## Sr3Fe2O4Cl2 (I4/mmm)
PBEsol+DMFT at 600 K results
magnetic ions' share of the states at the poorer edge of that gap: 77 %

## cubic V3Si, no spin
r2SCAN results
bulk modulus: 209 GPa
experiment: V3Si (Pm-3n): bulk modulus = 176 GPa (300 K)

## CdFeIn4O8 (F-43m)
r²SCAN+U results
energy of formation: -1.8 eV per atom

## BiTeCl (P63mc)
r²SCAN+D3 results
net moment: 0.0 μB per atom

## KNiAlF6 (Imma)
r²SCAN+U results
largest atomic moment: 1.75 μB
magnetisation: 0.00 T
lead of parallel spins over the best other order: -3 meV per magnetic atom

## B3 BeS
AFQMC on cohesion (with the RPA's size correction) results
cohesive energy by AFQMC: 4.59 eV per atom
share of the cohesive energy that comes from correlation: 27 %
experiment: cohesive energy = 824 kJ/mol, or 4.27 eV per atom (heats of formation)

## LiHF2 (R-3m)
HSE06 results
volume: 9 Å³ per atom

## VF4 (P21/c)
r²SCAN+U results
net moment: 0.0 μB per atom

## K2MnO2 (Ibam)
HSE06 results
net moment: 0.0 μB per atom

## PtRuF6 (R-3)
r²SCAN linear response, Monte Carlo results
Néel temperature by linear response: 252 K

## AgBaTeF (P4/nmm)
PBE results
density: 6.37 g/cm³
energy above competing phases: -27 meV/atom
cohesive energy: 3.98 eV/atom

## Y2Mn3O6 (C2/m), double counting: following, kelvin: 600
PBEsol+DMFT at 600 K, paramagnetic results
gap of the paramagnet by DMFT: 3.7 eV
paramagnet's largest lasting local moment along one axis by DMFT: 4.8 μB
largest instantaneous local moment along one axis by DMFT: 4.86 μB

## Cs2HgSn (Cmcm)
HSE06 results
calculated band gap: 0.7 eV

## Cs2BiInF6 (Fm-3m)
HSE06 results
calculated least direct gap: 2.89 eV

## Fr2MnFeCl6 (P-3m1)
r²SCAN+U+rVV10 results
volume: 28 Å³ per atom

## ThCoSn (P-62m)
r2SCAN results
density: 10.80 g/cm³
energy above competing phases: -7 meV/atom
cohesive energy: 5.08 eV/atom
states at Fermi level: 0.27 per eV per atom

## Sc2Ir5SiB2 (P4/mbm)
r2SCAN results
energy of formation: -0.9 eV per atom

## vacancy-ordered double perovskite Rb2HfCl6 (Fm-3m)
r²SCAN0 results
volume: 29 Å³ per atom

## CuHgAlI6 (C2)
r²SCAN+rVV10 results
calculated least direct gap: 1.78 eV

## MgCuAs (Pmm2)
r2SCAN results
volume: 18 Å³ per atom
experiment: MgCuAs (P4/nmm): volume = 16.31 Å³/atom (diffraction)

## AcB2Cl (I4/mmm)
r²SCAN+rVV10 results
net moment: 0.0 μB per atom

## Cu3GaTiSe4 (P-43m)
r2SCAN results
calculated band gap: 1.5 eV

## B1 LiBr
r2SCAN results
electronic permittivity by r2SCAN: 3.25
experiment: electronic permittivity = 3.2 (from n squared)

## Al3B2P5O20 (C2)
DD-r²SCANH results
excess of the least direct gap over the band gap by DD-r2SCANH: 0.04 eV